Simulation summary

SrAl2SnO6 (I-42m) was studied in PBE+U, where its computed smallest direct gap equals 0.992 eV.

Within HSE06@PBE, SiO2 (P6222) is found to have a computed smallest direct gap of 7.638 eV. In the lab, SiO2 (P42/mnm) shows an optical gap of 8.75 eV (single crystal, 290 K, optical absorption threshold).

ordered In0.5Ga0.5S (P-6m2) (-2.25% strain along [1-100], no Poisson relaxation) was studied in HSE06@PBE, where its computed smallest direct gap equals 1.998 eV.

Within r²SCAN, baddeleyite (zirconium(IV) oxide) (uniaxial strain ∥ [010]: -1.5%) is found to have a computed smallest direct gap of 4.251 eV. Experiment gives unstrained ZrO2 (monoclinic, P21/c) a smallest direct gap of 5.3 eV (electron energy loss spectroscopy).

NbO8ScSi2 (I-4m2) was studied in HSEsol, where its computed smallest direct gap equals 4.662 eV.

ordered Ga0.5Al0.5Sb (Cm) was studied in HSE06@PBE, where its computed smallest direct gap equals 1.349 eV.

Cd3SSe2 (R3) was studied in HSE06@PBE, where its computed smallest direct gap equals 1.508 eV.

ordered MgGe0.5Si0.5P2 (I-4) (external pressure of 10 GPa) was studied in PBE0@PBE, where its computed smallest direct gap equals 1.467 eV.

cubic perovskite barium zirconium oxide (+2.4% biaxial strain in (110), no Poisson relaxation) was studied in PBE0@PBE, where its computed smallest direct gap equals 5.732 eV. Experiment gives unstrained BaZrO3 (cubic perovskite, Pm-3m) a smallest direct gap of 5.3 eV (Γ-Γ).

rock salt strontium monoselenide (Fm-3m) (ε_biax = +2% in the (001) plane) was studied in GW (G₀W₀@PBE), where its computed smallest direct gap equals 4.172 eV. When unstrained SrSe (NaCl structure, Fm-3m) is measured, the smallest direct gap is 4.47 eV (2 K, at X).

ordered Hf0.5Zr0.5SiO4 (C222) (uniaxial strain ∥ [100]: +0.5%) was studied in HSE06@PBE, where its computed smallest direct gap equals 5.488 eV.

Within HSEsol, ScY2AlO6 (P-6m2) is found to have a computed smallest direct gap of 4.772 eV.

Within PBE0@PBE, Al2GaN3 (C222) is found to have a computed smallest direct gap of 5.252 eV. Measurements on Al2GaN3 (alloy, P63mc) find a band gap of 4.87 eV (film, optical transmittance and reflectance).

Within GGA-PBEsol, rock salt caesium fluoride (Fm-3m) (ε_biax = +4.5% in the (001) plane) is found to have a computed smallest direct gap of 5.270 eV.

KNaH2S2 (Pm) was studied in r²SCAN, where its computed smallest direct gap equals 3.634 eV.

Within DFT-LDA, ordered Ba0.5Ca0.5WO4 (I-4) (same cell size and shape as BaSrW2O8) is found to have a computed smallest direct gap of 4.124 eV.